Simulation summary

At the PBEsol level, FrO2Y [P63/mmc] shows a reciprocal of the direction-averaged inverse hole effective mass of 0.799 m0, a Hill shear modulus of 42.14 GPa, a polycrystalline Young's modulus (Hill) of 108.8 GPa, an elastic constant C11 of 191.1 GPa and an elastic constant C12 of 59.25 GPa.
At the PBEsol level, In4AlP2As3 [R3m] shows a Hill shear modulus of 30.95 GPa, a polycrystalline Young's modulus (Hill) of 79.73 GPa, an elastic constant C11 of 110.2 GPa, an elastic constant C12 of 42.02 GPa and an elastic constant C13 of 35.41 GPa.
According to r2SCAN+D3(BJ), BBrCd2ClO3Rb [R3] has an electron effective mass of 0.50 m0.
At the PBEsol level, C3Si4Sn3 [R3m] ((0001) biaxial strain, ε = +1%) shows a lowest zone-center optical phonon frequency (negative if imaginary) of 34.76 cm⁻¹.
According to TM, Br4K2NaRb [P2/m] has a reciprocal of the direction-averaged inverse hole effective mass of 1.268 m0.
At the LDA level, Cd4MgSeTe4 [I-4m2] shows a reciprocal of the direction-averaged inverse hole effective mass of 0.194 m0.
According to LDA, CrF5Rb2 [P4/mmm] ((001) biaxial strain, ε = +4.5%) has a computed bandgap of 1.45 eV.
At the r²SCAN level, Al2Cu2S3Se [C2] shows a reciprocal of the direction-averaged inverse hole effective mass of 0.716 m0.
Experimentally, SiS2 (I-42d) has a volume of 21.34 Å³/atom (diffraction). At the r2SCAN+D4 level, CdI2-type silicon(IV) sulfide [P-3m1] shows a V/N of 18.3 Å³ per atom.
According to LDA, AlNaS2 [P-3m1] (remark: doubtful) has a reciprocal of the direction-averaged inverse hole effective mass of 0.744 m0.
At the PBEsol level, Ti6Sn2O [P-3m1] shows a formation energy per atom of -0.96 eV atom⁻¹.
According to vdW-DF, Ta6Te3S [Amm2] (-3% uniaxial strain along [010]) has a density of electronic states g(E) within roughly 0.2 eV on either side of the Fermi level of 0.583 states/eV per atom.
According to r2SCAN+rVV10, Ca2Zn [I4/mcm] has a computed bandgap of 0.00 eV.
At the WC level, Au3Nb2V2 [P3m1] (remark: not the ground state; doubtful: it includes the strain energy of another functional's geometry) shows a mixing energy relative to Nb4Au3 and V4Au3 in the P6/mmm structure of 18.68 meV per atom.
According to r2SCAN+D3(BJ), 3R-niobium(IV) selenide [R3m] ((0001) biaxial strain, ε = +1%) has a density of electronic states g(E) within roughly 0.2 eV on either side of the Fermi level of 0.957 states/eV per atom, a Fermi-surface average of vF of 2.271 10⁵ m/s, a ΔE vs. the undeformed cell of 2.910 meV per atom and a mean in-plane stress (negative in compression) of 1.941 GPa.
At the PET-OMat-S (machine-learned potential) level, AgP3Sn2 [Cc] shows a formation energy per atom of 0.00 eV atom⁻¹.
According to r2SCAN+rVV10, MgO3Zn2 [Immm] has a formation energy per atom of -2.07 eV atom⁻¹.
At the HSE06 level, RuAu [P-3m1] shows a formation energy per atom of 0.22 eV atom⁻¹.
At the r²SCAN level, Ba2AlNbO6 [Fm-3m] shows a V/N of 12.7 Å³ per atom.
At the PBEsol level, Ge4STe3 [R-3m] (remark: without LO-TO splitting) shows an ω_max(Γ) of 203 cm⁻¹.
According to r²SCAN, Hg3MgTe5Zn [R3m] (pressure: 4.5 GPa) has a computed lowest direct bandgap of 0.421 eV.
At the HSE06 level, CdCuOS [P4/nmm] (remark: doubtful: it relaxed to a cell whose proportions differ from the given one's by over 8%) shows a computed bandgap of 0.00 eV.
At the TM level, CaSrSb2As2 [Pm] shows a density of electronic states g(E) within roughly 0.2 eV on either side of the Fermi level of 0.267 states/eV per atom.
According to r2SCAN-L, Cu2NiPt [P4/mmm] (keeping the Cu2NiCo lattice) (remark: doubtful: the average over energy may be far from the value at the Fermi level itself, and can even change the other way) has a density of electronic states g(E) within roughly 0.2 eV on either side of the Fermi level of 0.967 states/eV per atom.
At the HSE06 level, InAl4AsSb4 [R3m] (on the lattice of InGa4AsSb4) shows a computed bandgap of 0.57 eV.
According to TM, Hg2Be2SSe3 [P3m1] has a formation energy per atom of -0.37 eV atom⁻¹.
According to r2SCAN+D3(BJ), HfPtS4 [P-3m1] ((0001) biaxial strain, ε = -2%) (remark: without LO-TO splitting) has an ω_max(Γ) of 353 cm⁻¹.
At the r²SCAN level, Ac2Cl2SSe [P-4m2] shows a ⟨ε∞⟩ of 4.446, an isotropically averaged refractive index n(λ → ∞) of 2.108 and an optical anisotropy Δn (ne − no) of 0.001.
According to PBEsol, AlAu2Zn [Cm] has a lowest zone-center optical phonon frequency (negative if imaginary) of 75.93 cm⁻¹.
According to PBEsol, AlSnZnZr [Pmmm] has a bulk modulus of 99 GPa.
According to MACE-MPA-0 (machine-learned potential), Eu2PdCuP2 [P-6m2] has a bulk modulus of 73 GPa.
According to PET-OMat-S (machine-learned potential), AsLa4PSb2 [P2/m] has a Hill shear modulus of 31.65 GPa, a polycrystalline Young's modulus (Hill) of 80.45 GPa, a νH of 0.271, a longitudinal wave velocity of the polycrystalline aggregate of 4.123 km s⁻¹, a transverse sound velocity vt of the polycrystalline aggregate of 2.311 km s⁻¹ and an elastic Debye temperature θD of 242.0 K.